First-principles data

| crystal | symmetry | case | theory | remark | result | lab value |
|---|---|---|---|---|---|---|
| HfZrO$_3$Te | - | 2D sheet, uniaxial ε = +2% along the shortest lattice translation | DFT (PBE) | doubtful | ionization potential 5.0 eV | - |
| WSTe | - | 2D sheet, biaxially strained in plane by -1% | r2SCAN meta-GGA | doubtful | electron affinity 3.0 eV | - |
| In$_2$GaN$_3$ | No. 164 | +1.5% equibiaxial strain in (10$\bar{1}$0) | PET-OMAD-S (machine-learned potential) | without LO-TO splitting | top optical phonon 525 cm⁻¹ | - |
| L10 NiFe | - | +1.5% equibiaxial strain in (001) | DFT (PBEsol) | - | net moment 1.6 μB per atom | unstrained NiFe (alloy, Fm-3m): saturation moment per atom = 1.64 μB (magnetic induction) |
| In$_2$Sn$_5$ | No. 12 | under uniaxial strain of +2% in the [100] direction, other dimensions fixed | DFT (PBE) | - | mean distance to the nearest neighbour 3.271 Å; shortest distance from In to its first shell of neighbours 3.287 Å; longest distance from In to its first shell of neighbours 3.957 Å | - |
| Na$_3$Cr$_4$O$_8$ | No. 59 | - | PBE+U | - | calculated gap between filled and empty bands at the mesh's k-points, which can be wider than the band gap (0 if under 0.1 eV) 0.00 eV | - |
| Si$_3$Ge$_5$ | No. 215 | under biaxial strain of +1% in the (001) plane, other dimensions fixed | CHGNet 0.3.0 (machine-learned potential) | - | lowest optical phonon at the zone centre (negative if imaginary) 41.84 cm⁻¹ | - |
| rock-salt ScN | Fm-3m | - | WC | without LO-TO splitting | top optical phonon 311 cm⁻¹ | ScN (Fm-3m): highest zone-centre phonon = 340.7 cm⁻¹ (film, spectroscopic ellipsometry) |
| Ga$_5$AlP$_6$ | No. 6 | - | DFT-LDA | doubtful: it includes the strain energy of another functional's geometry | energy of formation -0.4 eV per atom | - |
| MnO | No. 26 | - | r2SCAN meta-GGA | - | largest spin moment on one atom 4.277 μB | MnO (Fm-3m): ordered moment = 5 μB (for Mn, neutron diffraction) |
| GaAl$_6$BN$_8$ | No. 111 | - | DFT (PBE) | doubtful | hole mass (harmonic mean over directions) 1.181 m_e | - |
| Al2SeS | - | sheet | r2SCAN meta-GGA | - | electron affinity 3.9 eV | - |
| NaNbO$_3$ | No. 160 | - | r2SCAN meta-GGA | - | volume 12 Å³ per atom | NaNbO3 (Pbcm): volume = 11.89 Å³/atom (diffraction) |
| TiAl | P4/nmm | -0.5% uniaxial strain along [100] | r2SCAN meta-GGA | - | lowest optical phonon at the zone centre (negative if imaginary) 109.8 cm⁻¹ | - |
| Co$_2$CrCGe | No. 63 | - | DFT (PBE) | - | net moment 0.0 μB per atom | - |
| Fe3Pt2Ni3 | P4mm | - | EAM (force field) | - | elastic constant C44 97.88 GPa | - |
| Tl$_2$Sn$_2$H$_5$Br | No. 123 | at p = 1 GPa | DFT (PBE) | - | volume 20 Å³ per atom | - |
| AlInN$_2$ | No. 166 | - | DFT (PBE) | - | energy of formation -0.3 eV per atom | - |
| Ni$_3$CuSn$_2$ | No. 187 | - | r2SCAN meta-GGA | - | density of states within about 0.2 eV of the Fermi level 0.429 states/eV per atom | - |
| SnSi$_2$Ge$_3$ | No. 156 | +1% equibiaxial strain in (0001) | r2SCAN meta-GGA | - | volume 24 Å³ per atom | - |
| δ′-NbN | - | under biaxial strain of +1.6% in the (0001) plane, other dimensions fixed | DFT (PBEsol) | without LO-TO splitting | top optical phonon 634 cm⁻¹ | - |
| Ge$_2$SbGaTe$_5$ | No. 156 | P3m1 configuration, 30% heteroatomic pairs | SCAN | doubtful: it includes the strain energy of another functional's geometry | energy relative to the P3m1 order with 20% unlike pairs 3.788 meV/atom | - |
| Zn$_3$SiO$_5$ | No. 129 | -0.5% equibiaxial strain in (001) | DFT-LDA | doubtful | hole mass (harmonic mean over directions) 1.407 m_e | - |
| ReMoTe4 | - | sheet | DFT (PBEsol) | - | work function 4.4 eV | - |